## Be2Zn3Se2Te3 (R3m, rhombohedral)
HSEsol results
calculated band gap: 1.98 eV

## CuAgAl2S2Te2 (P1, triclinic), P1 site ordering, fraction of unlike pairs = 67%
r2SCAN results
calculated band gap: 1.77 eV

## VPt3 (P6_3/mmc, hexagonal)
MACE-MPA-0 (machine-learned potential) results
volume: 14.9 Å³/atom
lab value: VPt3 (Pm-3m): volume 14.59 Å³/atom (diffraction)

## GeSiC (I-4m2, tetragonal)
PET-OMAD-S (machine-learned potential) results
volume: 13.9 Å³/atom

## VB4 (Immm, orthorhombic)
PBEsol results
lowest optical phonon at the zone centre (negative if imaginary): 419.2 cm⁻¹

## HfPdCuIn (F-43m)
LAK results
density of states within about 0.2 eV of the Fermi level: 0.367 states/eV per atom
mean Fermi velocity: 5.387 10⁵ m/s

## ScTe (P6_3/mmc, hexagonal), -1% (0001) biaxial strain
LDA (VWN) results
density of states within about 0.2 eV of the Fermi level: 0.620 states/eV per atom

## MgCr2TaO6 (R3, rhombohedral)
r2SCAN results
remark: doubtful: the run may have ended in a false, metastable or unconverged electronic or spin state
largest spin moment on one atom: 2.761 μB